DFT results

According to DD-r²SCANH, ZnTe (space group F-43m) (+1.5% shear strain between [001] and [110]) has a theoretical smallest direct gap of 2.444 eV. Experimentally, unstrained ZnTe (F-43m) has a band gap of 2.26 eV (bulk).

At the r²SCAN+rVV10 level, monoclinic SnCdCu2S2Se2 (space group C2, monoclinic) (ε_biax = -0.75% in the (001) plane) (remark: doubtful: the gap is so narrow that the bands may be crossed or inverted) shows a theoretical smallest direct gap of 0.139 eV.

According to HSE06 hybrid DFT, orthorhombic MoV2O8 (space group Cmm2, orthorhombic) (ε_biax = +1% in the (001) plane) has a theoretical smallest direct gap of 2.551 eV.

According to DFT-LDA, triclinic CH2N4 (space group P1, triclinic) (under 2 GPa) has a theoretical smallest direct gap of 4.870 eV.

According to SCAN, LiHfPdIn (space group F-43m) has a theoretical smallest direct gap of 1.473 eV.

According to GLLB-SC, cubic barium difluoride (space group Fm-3m, cubic) (ε_biax = -2% in the (001) plane) has a theoretical smallest direct gap of 12.84 eV. Experimentally, unstrained BaF2 (fluorite, Fm-3m) has a smallest direct gap of 11.0 eV (single crystal, Γ15-Γ1 interband transition, above exciton peak, reflection spectra).

At the TASK level, orthorhombic Al2GaN3 (space group Imm2, orthorhombic) (ε_biax = -1% in the (001) plane) shows a theoretical smallest direct gap of 4.691 eV. In the lab, Al2GaN3 (alloy, P63mc) shows a band gap of 4.87 eV (film, optical transmittance and reflectance).

According to DD-RSH-CAM, monoclinic ZnBa2O2Br2 (space group C2/m, monoclinic) has a theoretical smallest direct gap of 6.629 eV.

According to QSGW, rhombohedral In2AlLaO6 (space group R-3, rhombohedral) has a theoretical smallest direct gap of 5.477 eV.

According to SCAN, BaSrAg2S2Se (space group Cm) (at 2 GPa) has a theoretical smallest direct gap of 1.381 eV.

According to DD-r²SCANH, monoclinic chlorine monofluoride (ClF) (space group P21/c, monoclinic) has a theoretical smallest direct gap of 6.954 eV.

According to HSE06 hybrid DFT, tetragonal Sr2GeSiN4 (space group I-4, tetragonal) (at the lattice parameters of Ca2GeSiN4) has a theoretical smallest direct gap of 5.327 eV.